Calculations on TaC2 (P6/mmm) with rev-vdW-DF2 yield a volume of 9.0 Å³ per atom.
Calculations on InGaAl2N3As (Pm, No. 6) with PET-MAD-S 1.6 (machine-learned potential) yield a lowest optical phonon at the zone centre (negative if imaginary) of 67.30 cm⁻¹.
Calculations on YSc2InN4 (I4/mmm, No. 139) with r²SCAN yield a lattice constant a of 4.673 Å, a lattice constant c of 9.267 Å, a density of 5.737 g/cm³, a mean distance to the nearest neighbour of 2.314 Å, a shortest distance from Sc to its first shell of neighbours of 2.317 Å and a longest distance from Sc to its first shell of neighbours of 2.337 Å.
With HISS, we obtain for CaPd2SiAs (Fmm2, No. 42) a volume of 17.8 Å³ per atom.
With PET-MAD-S 1.6 (machine-learned potential), we obtain for Ag2CuIn (F-43m, No. 216) a lowest optical phonon at the zone centre (negative if imaginary) of 99.59 cm⁻¹.
With HSE06, we obtain for ordered Mg0.5Cd0.25Zn0.25S (R3m, No. 160) (remark: without LO-TO splitting) a top optical phonon of 403 cm⁻¹.
With r2SCAN+D3(BJ), we obtain for InSb3STe3Se2 (Cm, No. 8) a density of 5.894 g/cm³, a mean distance to the nearest neighbour of 2.755 Å, a lattice constant a of 19.88 Å, a lattice constant b of 4.111 Å, a lattice constant c of 7.313 Å and a β of the conventional cell of 96.83 °.
Calculations on ordered Al0.5In0.5GaO3 (Cm, No. 8) with HSE06+D3(BJ) yield a computed band gap of 4.15 eV.
Calculations on HfTaSi2CGe3 (Cm) with PBEsol yield an elastic Debye temperature of 251.8 K.
With PBEsol+D3(BJ), we obtain for Au3Ag (Cmmm) a density of states within about 0.4 eV of the Fermi level of 0.301 states/eV per atom.
With r²SCAN, we obtain for Sc3Zn2Sn (P4/mmm, No. 123) a volume of 19.8 Å³ per atom.
Calculations on AlB2-type chromium diboride (P6/mmm, No. 191) (shear strain of +2.25% between the [1-100] and [11-20] directions) with MS-B86bl yield a net moment of 0.64 μB per atom.
Calculations on ScCN2F (Cmcm, No. 63) with PBEsol yield an energy of formation of -1.57 eV per atom.
Calculations on Li2SrSiS4 (I-42m, No. 121) with PBEsol yield an elastic Debye temperature of 378.5 K.
With HSE06, we obtain for Ta2HfSiC4 (P3m1, No. 156) a bulk modulus of 205 GPa.
Calculations on Li2SnO3 (C2/c) with HISS yield a computed band gap of 4.96 eV.
Calculations on Ta2As (P-62m, No. 189) with r²SCAN yield an energy of formation of -0.34 eV per atom.
With HSE06, we obtain for CsRbPdH4 (Pmmm, No. 47) (remark: without LO-TO splitting) a top optical phonon of 1846 cm⁻¹.
With r²SCAN, we obtain for LiTiRuAs (F-43m, No. 216) a density of 7.088 g/cm³, a mean distance to the nearest neighbour of 2.599 Å, a lattice constant a of 6.003 Å and a mean distance from the As site to its 8 nearest neighbours of 2.599 Å.
With r²SCAN, we obtain for Mg2Cd2Zn2Se5S (C2, No. 5) an energy of formation of -1.03 eV per atom.
As measured, unstrained NiB (Cmcm) has a band gap of 0 eV (metallic, no gap). With AM05, we obtain for CrB-type nickel monoboride (-4.5% uniaxial strain parallel to [010]) a computed band gap of 0.00 eV.
Calculations on Au2AgCoIn2 (P-4m2, No. 115) with PET-OMat-S (machine-learned potential) (remark: not the ground state) yield a volume of 21.4 Å³ per atom.
Calculations on ordered Ta0.25Nb0.75W0.5Mo0.5 (I4mm, No. 107) with HSE06 yield a density of states within about 0.4 eV of the Fermi level of 0.610 states/eV per atom, a shear modulus (Hill average) of 66.58 GPa, a Young's modulus (Hill average) of 183.3 GPa, a highest zone-centre vibration of the computed cell of 267.2 cm⁻¹, an energy of mixing from Ta2WMo and Nb2WMo in the P4/mmm structure of -0.806 meV/atom and a Poisson's ratio (Hill average) of 0.376.
With SevenNet-l3i5 (machine-learned potential), we obtain for PdAuSb2 (P-3m1) (remark: without LO-TO splitting) a top optical phonon of 145 cm⁻¹.
With LDA, we obtain for BaCaCdTe3 (Cmcm, No. 63) (remark: doubtful) a mean electron mass of 0.21 electron masses.
Experimentally, LaRuSi (P4/nmm) has a volume of 20.92 Å³/atom (diffraction). Calculations on LaRuSi (P4/nmm, No. 129) with r²SCAN yield a volume of 21.6 Å³ per atom.
Measurements on Bi2Se3 (layered, ambient-pressure phase, R-3m) find a band gap of 0.16 eV (optical). With TASK, we obtain for Bi2Se3 (dibismuth triselenide) (R-3c, No. 167) a computed smallest direct gap of 1.689 eV.
Calculations on rock-salt cadmium monosulfide (Fm-3m, No. 225) (+3% uniaxial strain parallel to [001]) with r²SCAN yield a lowest optical phonon at the zone centre (negative if imaginary) of 63.74 cm⁻¹.
Calculations on Pb3Se4 (C2/m, No. 12) with BEEF-vdW (remark: doubtful: it includes the strain energy of another functional's geometry) yield an energy of formation of -0.33 eV per atom.
Calculations on I-copper tungsten sulfide (I-42m, No. 121) with LDA yield a volume of 19.6 Å³ per atom.
Calculations on CuAgCdSnSTe3 (P1) with N12 yield a volume of 29.0 Å³ per atom.
With HSE12s+SOC, we obtain for TiSi2 (Cmcm) (on the lattice of ZrSi2) a density of states within about 0.2 eV of the Fermi level of 0.242 states/eV per atom.